Computed values

We ran r2SCAN+rVV10 on orthorhombic Al3RuNi (Cmcm) and found that its calculated band gap Eg is 0.00 eV. We ran DD-RSH-CAM on trigonal HfS2O6 (P-3m1) and found that its calculated band gap Eg is 7.23 eV. We ran r²SCAN on ScMnGe (Pnma) (remark: not the ground state) and found that its calculated band gap Eg is 0.00 eV. We ran PBEsol on rhombohedral ordered CsSn0.5Ge0.5I3 (R3m) (-1% uniaxial strain parallel to [11-20]) and found that its calculated band gap Eg is 0.18 eV. When CsSn0.5Ge0.5I3 (alloy, R3m) is measured, the band gap is 1.5 eV (film, optical absorption). When trigonal PtNbHfS6 (P3m1) (-1.5% equibiaxial strain in (0001)) is calculated with vdW-DF-cx, the calculated band gap Eg is 0.00 eV. When orthorhombic Li3Pt4Mn (Pmmm) is calculated with LDA, the calculated band gap Eg is 0.00 eV. When tetragonal TiCdK2O4 (I-4) (+1.12% shear, axes [001] and [110]) is calculated with DD-RSH-CAM, the calculated band gap Eg is 6.39 eV. When Ba2PtO2F2 (I4/mmm) is calculated with rVV10, the calculated band gap Eg is 0.00 eV. When LiAgScAlS4 (I-4) is calculated with HSE06, the calculated band gap Eg is 3.50 eV. When C7H6N4S (P-1) is calculated with vdW-DF-C09, the calculated band gap Eg is 2.03 eV. We ran r²SCAN on Na2ZrSeO6 (R-3) and found that its calculated band gap Eg is 2.40 eV. When monoclinic ordered GaSe0.25S0.75 (C2/m) (C2/m chemical order, 50% hetero-pairs) is calculated with evGW0@r2SCAN, the calculated band gap Eg is 2.66 eV. We ran PBEsol on cubic CuZn3Au12 (Im-3m) (+2.4% (001) biaxial strain, out-of-plane dimension fixed) and found that its calculated band gap Eg is 0.00 eV. When KNiO6I (P312) is calculated with PBEsol, the calculated band gap Eg is 1.24 eV. We ran GAM on hexagonal Sc2TlRbS4 (P-6m2) and found that its calculated band gap Eg is 1.57 eV. When alpha-krypton difluoride (at a pressure of 4 GPa) is calculated with rVV10, the calculated band gap Eg is 2.35 eV. When tetragonal Ni2AuCuCo (P4mm) (+1.6% equibiaxial strain in (001)) is calculated with HSE06, the calculated band gap Eg is 0.00 eV. When rhombohedral chromium(III) selenide (-3% (0001) biaxial strain, out-of-plane dimension fixed) is calculated with r²SCAN, the calculated band gap Eg is 0.00 eV. We ran r²SCAN on Ga4PAsSb2 (I-42m) and found that its calculated band gap Eg is 0.63 eV. When tetragonal AlRh2W (P4/mmm) (+2% (100) biaxial strain, out-of-plane dimension fixed) is calculated with HSE06, the calculated band gap Eg is 0.00 eV. When tetragonal ZnCaSr4 (P4/mmm) (-3.6% (001) biaxial strain, out-of-plane dimension fixed) is calculated with HSE06, the calculated band gap Eg is 0.00 eV. We ran HSE06+D3(BJ) on In2GaSe2S (P3m1) (+2.4% shear strain between [1-100] and [0001]) and found that its calculated band gap Eg is 1.37 eV. When Rb3ClBr2 (P-3m1) (on the lattice of Cs3ClBr2) is calculated with PBEsol, the calculated band gap Eg is 3.99 eV. We ran r²SCAN on InB6N4Sb3 (Imm2) and found that its calculated band gap Eg is 0.00 eV.